With HSEsol, we obtain for a P-for-Al substitution (P_Al) in Al2MgO4 (I41/amd) (1 in every 8 substituted) a calculated largest eigenvalue gap in the neighborhood of the Fermi level of 3.612 eV and a calculated E_LUMO − E_HOMO of 3.612 eV.

With HSE06, we obtain for a neutral vacant P site (Va_P) in F2MgMnO8P2V (P-1) (periodic cell with 30 atoms) (remark: doubtful) a calculated largest eigenvalue gap in the neighborhood of the Fermi level of 1.151 eV.

Calculations on Pb substituting for In (next to 4 As) in In2Al5P2As5 (Cm) (1 in 6) with r2SCAN+rVV10 yield a calculated largest eigenvalue gap in the neighborhood of the Fermi level of 0.913 eV and a calculated E_LUMO − E_HOMO of 0.000 eV.

With HSE06, we obtain for a Sn-for-P substitution (Sn_P) in F2MgMn2O8P2 (P-1) (1 in every 4 substituted) a calculated largest eigenvalue gap in the neighborhood of the Fermi level of 3.004 eV, a calculated E_LUMO − E_HOMO of 3.004 eV, a total magnetization of the cell of 1 μB and a largest atomic spin magnetic moment of 3.427 μB.

Calculations on a Co-for-Al substitution (Co_Al) in orthorhombic perovskite AlO3Sc (1 in every 8 substituted) with DD-PBE0 yield a calculated largest eigenvalue gap in the neighborhood of the Fermi level of 5.567 eV and a calculated E_LUMO − E_HOMO of 5.567 eV.

With HSE06+D3, we obtain for BH3S (Pmc21) a calculated largest eigenvalue gap in the neighborhood of the Fermi level of 6.035 eV and a calculated E_LUMO − E_HOMO of 6.035 eV.

With sX-LDA, we obtain for a Sn-for-vanadium substitution (Sn_V) in palmierite-type O8Sr3V2 (12.5% Sn doping) (remark: doubtful: the cells may be in different spin or electronic states, so their differences needn't come from the stated change) a calculated largest eigenvalue gap in the neighborhood of the Fermi level of 3.301 eV. Experiment gives undoped O8Sr3V2 (rhombohedral, R-3m) an optical gap of 3.85 eV (fundamental absorption boundary, optical absorption).

Calculations on Chevrel phase CeMo6S8 with LDA yield a calculated largest eigenvalue gap in the neighborhood of the Fermi level of 0.254 eV and a calculated E_LUMO − E_HOMO of 0.254 eV.

With r2SCAN+D3(BJ), we obtain for an In-for-Sn substitution (In_Sn) (next to 6 S) in ordered HfSnS3.5Se0.5 (P3m1) (1 in every 6 substituted) a calculated largest eigenvalue gap in the neighborhood of the Fermi level of 1.077 eV and a calculated E_LUMO − E_HOMO of 0.000 eV.

Calculations on Cl6Na2SnSr (R3) with OFR2 yield a calculated largest eigenvalue gap in the neighborhood of the Fermi level of 3.831 eV and a calculated E_LUMO − E_HOMO of 3.831 eV.

Calculations on a Pt-for-Ru substitution (Pt_Ru) in FeSi-type RuSi (P213) (1 in every 16 substituted) with B3PW91 (remark: doubtful: a hybrid seldom loses a moment, so this one has probably kept a false state from its start) yield a calculated largest eigenvalue gap in the neighborhood of the Fermi level of 0.246 eV, a calculated E_LUMO − E_HOMO of 0.000 eV, a total magnetization of the cell of 0.000 μB and a largest atomic spin magnetic moment of 0.000 μB. In the lab, undoped RuSi (P213) shows a band gap of 0.31 eV (activated resistivity).

With HSE06+D3(BJ), we obtain for a neutral vacant Cl site (Va_Cl) in tetragonal antiperovskite ClHLi2O (periodic cell with 40 atoms) a calculated largest eigenvalue gap in the neighborhood of the Fermi level of 4.351 eV, a calculated E_LUMO − E_HOMO of 1.258 eV, a total magnetization of the cell of 1 μB and a largest atomic spin magnetic moment of 0.012 μB.

Calculations on Se7SiW4 (C2/m) (intermediate defect pair) with r2SCAN+rVV10 yield a calculated largest eigenvalue gap in the neighborhood of the Fermi level of 0.566 eV and a calculated E_LUMO − E_HOMO of 0.000 eV.

With HSE06+D3(BJ), we obtain for a neutral Sb vacancy (site 1 of 2) in Sb2SnSe5 (P1) (32-atom cell) (remark: doubtful) a calculated largest eigenvalue gap in the neighborhood of the Fermi level of 1.049 eV.

Calculations on an Er-for-Mg substitution (Er_Mg) in ilmenite-type GeMgO3 (R-3) (1 in every 8 substituted) with HSE12s (remark: doubtful) yield a calculated largest eigenvalue gap in the neighborhood of the Fermi level of 5.643 eV, a total magnetization of the cell of 2.25 μB and a largest atomic spin magnetic moment of 2.968 μB. Measurements on undoped GeMgO3 (Pbca) find an optical gap of 5.68 eV (polycrystal, 295 K, diffuse reflectance).

Calculations on Ag substituting for Ti in ramsdellite TiO2 (Pnma) (1 in 8) with r2SCAN (remark: doubtful) yield a calculated largest eigenvalue gap in the neighborhood of the Fermi level of 1.342 eV. Experimentally, undoped TiO2 (phase not stated) has a band gap of 3.0 eV (bulk).